First-principles data

When GdN (Fm-3m) is measured, the volume is 15.62 Å³/atom (diffraction). At the r2SCAN+D3(BJ) level, B1 gadolinium mononitride shows a volume of 15 Å³/atom.
According to vdW-DF-C09, Mo4HgPb (space group C2/m) has a formation energy of 0.4 eV/atom.
At the rSCAN level, MnFe2 (space group C2/m) (remark: doubtful) shows a net magnetic moment of 0.0 μB/atom.
According to PET-OMAD-S (machine-learned potential), HfTi3N2 (space group Amm2) (-0.5% biaxial strain in the (010) plane) has a volume of 13 Å³/atom.
According to PBEsol, a nanosheet of MoNbS4 (on the lattice of MoVS4) has a density of states within about 0.2 eV of the Fermi level of 0.613 states/eV per atom.
At the PBE+U level, Rb3MnO3 (space group P2_1/c) shows a volume of 21 Å³/atom.
At the rev-vdW-DF2 level, h-boron nitride (-0.8% uniaxial strain along [1-100]) (remark: doubtful) shows a hole mass (harmonic mean over directions) of 1.143 m_e.
According to PBEsol, Fe2Co5Ni3 (space group P3m1) has a net magnetic moment of 1.4 μB/atom.